Computed values

ordered Cs₂TeSe₁.₅S₀.₅ (space group P1, No. 1) / r2SCAN+rVV10 / pressure derivative of the average refractive index (dn/dP): 141.89 10⁻³ per GPa / maximum stress-optic coefficient: 168.4 per TPa / maximum acousto-optic figure of merit M_2 for longitudinal waves: 1357.28 10⁻¹⁵ s³/kg / max. Brillouin FOM (n⁷p²/ρv): 11201.6 10⁻⁹ m² s/kg
half-Heusler PtYSb / HSEsol / mean atomic volume: 23.0 Å³ per atom; vs lab value: volume 23.05 Å³/atom (diffraction)
stishovite (SiO₂) (space group P4₂/mnm, No. 136), temperature: 300, bands: hse06, carriers: electrons, doping: 19 / AMSET (r2SCAN's bands fitted to HSE06's, with spin-orbit coupling) / AMSET-predicted Seebeck coefficient α at room temperature for 10¹⁹ cm⁻³ electron doping: -183 μV K⁻¹ / (S²σ)_max (n-type, T = 300 K, AMSET): 6.9 μW/(cm K²) / (S²σ)_max along the best-performing axis (n-type, T = 300 K, AMSET): 7.9 μW/(cm K²) / n-type power factor anisotropy at room temperature (AMSET, best-axis peak over worst-axis value at the same doping): 1.2 / peak n-type ZT at room temperature with an assumed lattice thermal conductivity: 0.20
A15 Mo₃Ge (space group Pm3̄n, No. 223) / DFT (r2SCAN) / heat of formation: -0.15 eV per atom; vs lab value: formation enthalpy -21 kJ/mol, or -0.0544 eV/atom
hexagonal delafossite ScCuO₂ / hybrid DFT (HSE06) / calculated smallest valence-to-conduction band separation at the same k-point: 3.73 eV; vs lab value: ScCuO2 (3-layer polytype, R-3m): optical gap 3.88 eV (powder, UV-vis absorption spectra)
TiGe₂O₆ (space group P4₂/mnm, No. 136), temperature: 300 / Boltzmann equation in r2SCAN+U / average κ_lat (r2SCAN+U, 300 K): 19.6 W/m-K / r2SCAN+U BTE phonon thermal conductivity κ_ph in the direction of poorest heat conduction at room temperature: 17.84 W/m-K / κ_lat anisotropy ratio (max/min) at room temperature from BTE calculations using r2SCAN with a Hubbard U correction: 1.29 / average phonon linewidth-to-frequency ratio at room temperature from the Boltzmann transport equation with r2SCAN+U: 1.49 % / κ_C/(κ_P + κ_C) at room temperature (r2SCAN+U phonon BTE): 3.59 %
MgMnB4 (space group Pbam), (041) surface / DFT (r2SCAN) / surface formation energy: 2.17 J m⁻²
HgSrO₂ (space group R3̄m, No. 166) / DFT (r2SCAN) / bulk modulus K: 63 GPa